PET-OMat-S (machine-learned potential) predicts that KTlO (C2/m) (-2.4% uniaxial strain along [010]) has an average volume per atom of 24.6 Å^3/atom. When unstrained KTlO (C2/m) is measured, the volume is 23.41 Å³/atom (diffraction).
DFT (PBEsol) gives cubic ordered Ba0.25Ca0.75O (Pm-3m, #221) an average volume per atom of 15.9 Å^3/atom.
r2SCAN+SOC gives NbMoSi2C4 (P3m1) an average volume per atom of 12.0 Å^3/atom.
DFT-LDA gives monoclinic Ge2SnSSe2 (C2, #5) an average volume per atom of 22.1 Å^3/atom.
DFT-LDA predicts that Mn2SiSe4 (I-42m) has an average volume per atom of 23.1 Å^3/atom.
r2SCAN meta-GGA predicts that trigonal Ni9BiSb2O3 (P-3m1, #164) has an average volume per atom of 12.6 Å^3/atom.
DFT (PBEsol) predicts that Zr2PdMn3Al2 (P3m1) (-1.6% biaxial strain in the (10-10) plane) has an average volume per atom of 15.7 Å^3/atom.
DFT (PBEsol) predicts that tetragonal WPd2NiGe2 (P-4m2, #115) (at 3 GPa) has an average volume per atom of 14.4 Å^3/atom.
r2SCAN meta-GGA gives beta′-AgZn (Pm-3m, #221) an average volume per atom of 15.6 Å^3/atom. Experiment gives it a volume of 15.72 Å³/atom (diffraction).
r2SCAN meta-GGA predicts that tetragonal BaLa2PdO5 (P4/mbm, #127) has an average volume per atom of 15.6 Å^3/atom.
r2SCAN meta-GGA predicts that Fe9Co2Pt (P4/mmm) has an average volume per atom of 12.0 Å^3/atom.
revPBE0 predicts that Ag2FeCuP2O8 (P-4) (+3% uniaxial strain along [001]) (remark: doubtful: it relaxed to a cell whose proportions differ from the given one's by over 8%) has an average volume per atom of 14.7 Å^3/atom.
PET-MAD-S 1.6 (machine-learned potential) gives CoIn3 (P42/mnm) (+1.6% biaxial strain in the (100) plane) an average volume per atom of 20.8 Å^3/atom. Experiment gives unstrained CoIn3 (P42/mnm) a volume of 20.68 Å³/atom (diffraction).
optB88-vdW gives tetragonal ordered Ga0.5In0.5P0.5As0.5 (I-4m2, #119) an average volume per atom of 25.6 Å^3/atom.
r2SCAN meta-GGA gives cubic perovskite CaVO3 an average volume per atom of 10.9 Å^3/atom.
WC predicts that orthorhombic BaLaKS3 (Cmcm, #63) (remark: doubtful: the cell's symmetry or starting geometry may have kept it from a lower structure) has an average volume per atom of 54.8 Å^3/atom.
HISS+SOC predicts that tetragonal RhPt2Cu4Ni (I4/mmm, #139) (-1.5% isotropic strain within the (001) plane) (remark: doubtful: the cells may be in different spin or electronic states, so their differences needn't come from the stated change) has an average volume per atom of 12.9 Å^3/atom.
PET-OMat-S (machine-learned potential) predicts that Ca8Ir (Fm-3m) has an average volume per atom of 38.8 Å^3/atom.
r2SCAN meta-GGA gives orthorhombic Zr3Ni4Ge2Si2 (Immm, #71) (+3% isotropic strain within the (010) plane) an average volume per atom of 15.1 Å^3/atom.
SevenNet-l3i5 (machine-learned potential) predicts that tetragonal TiCoNi2 (P4/mmm, #123) has an average volume per atom of 11.7 Å^3/atom.
HISS gives tetragonal Hf5Se4 (I4/m, #87) an average volume per atom of 21.1 Å^3/atom.
HSE06 hybrid DFT predicts that Mg8SSe7 (P3m1) (-1.5% biaxial strain in the (0001) plane) has an average volume per atom of 25.3 Å^3/atom.
DFT (PBEsol) predicts that RhC6N6H3 (P-31m) has an average volume per atom of 13.8 Å^3/atom.
PET-MAD-S 1.6 (machine-learned potential) predicts that monoclinic NbRu3O8 (C2/m, #12) (at 5 GPa) has an average volume per atom of 10.6 Å^3/atom.